Computed values

We ran DFT-LDA on L12 Ni$_3$Ge (lattice parameters set to Ni$_3$Si values) and found that its net magnetization is 0.00 μB per atom.
When VFeBi (space group F-43m) (on the lattice of VFeSb) is calculated with DFT (PBEsol), the net magnetization is 0.00 μB per atom.
When VTaO$_4$ (space group #119) is calculated with DFT (PBE), the net magnetization is 0.32 μB per atom.
When NiCu (space group #123) (lattice parameters set to AuCu values) is calculated with MS2, the net magnetization is 0.31 μB per atom.
When TiRuCN (space group #123) (lattice parameters set to TiHfCN values) is calculated with DFT-LDA, the net magnetization is 0.15 μB per atom.
We ran DFT (PBEsol) on NiWMoAl (space group #216) (lattice parameters set to TiWMoAl values) and found that its net magnetization is 0.00 μB per atom.
We ran DFT (r2SCAN) on NiTe (space group #194) (lattice parameters set to PdTe values) and found that its net magnetization is 0.08 μB per atom.
When VSe (space group #194) (lattice parameters set to NiSe values) is calculated with DFT (r2SCAN), the net magnetization is 1.11 μB per atom.
We ran DFT (PBEsol) on D022 VPt$_3$ and found that its net magnetization is 0.11 μB per atom. Experimentally, it has a saturation moment per atom of 0.025 μB (4.2 K, high-field magnetization to 150 kOe).
We ran DFT (PBEsol) on CoPtNiAl3 (space group P4mm) (on the lattice of IrPtNiAl3) and found that its net magnetization is 0.06 μB per atom.
We ran DFT (PBE) on TiAg$_3$ (space group #139) and found that its net magnetization is 0.00 μB per atom.
When RhNiAg2 (space group P4/mmm) is calculated with DFT-LDA (remark: doubtful: a missing or small moment may come from starting with too little spin, or none), the net magnetization is 0.00 μB per atom.
We ran DFT (PBE) on CoNiAl2 (space group P4/mmm) and found that its net magnetization is 0.19 μB per atom.
When Ni3O (space group P6322) is calculated with DFT (r2SCAN), the net magnetization is 0.73 μB per atom.
When CoSn (space group #221) is calculated with DFT (PBEsol), the net magnetization is 0.31 μB per atom.
We ran DFT (PBEsol) on CdCo$_2$Ge (space group #225) and found that its net magnetization is 0.13 μB per atom.